crystal & symmetry & system & measured & functional & remark & highest zone-center phonon [cm-1] \\
\hline
PbCdCl$_{4}$ & P2/m & - & - & rev-vdW-DF2 & without LO-TO splitting & 207 \\
SnS$_{2}$ & - & free-standing 2D crystal, strained +1.5% along both in-plane axes & - & DFT (LDA) & without LO-TO splitting & 350 \\
PbHg$_{2}$I$_{6}$ & R3m & - & - & MACE-MPA-0+D3(BJ) (machine-learned potential) & without LO-TO splitting & 133 \\
diamond (C) & - & -1% biaxial strain parallel to (001) & unstrained C (diamond, Fd-3m): highest zone-centre phonon = 1332 cm⁻¹ (single crystal, Raman) & DFT (r2SCAN) & without LO-TO splitting & 1349 \\
ThHg$_{2}$ & P6$_{3}$/mmc & ε$_{biax}$ = -3.6% in the (10-10) plane, all other strains zero & - & DFT (r2SCAN) & without LO-TO splitting & 150 \\
In2PAs & P3m1 & - & - & DFT-PBE & without LO-TO splitting & 288 \\
Ni6InAs & P4/mmm & - & - & DFT-PBE & without LO-TO splitting & 274 \\
AlP & - & free-standing 2D crystal & - & PET-OMat-S (machine-learned potential) & without LO-TO splitting & 529 \\
cubic RbCaCl$_{3}$ & - & - & - & DFT-PBE & without LO-TO splitting & 253 \\
NaCl-type InAs & - & - & InAs (zinc blende, F-43m): highest zone-centre phonon = 217.3 cm⁻¹ (300 K, Raman) & GFN1-xTB (tight binding) & without LO-TO splitting & 207 \\
FeMo7 & Im-3m & - & - & EAM (force field) & without LO-TO splitting & 300 \\
Li$_{2}$SrSnS$_{4}$ & I-42m & P = 2 GPa & - & DFT-PBEsol & without LO-TO splitting & 401 \\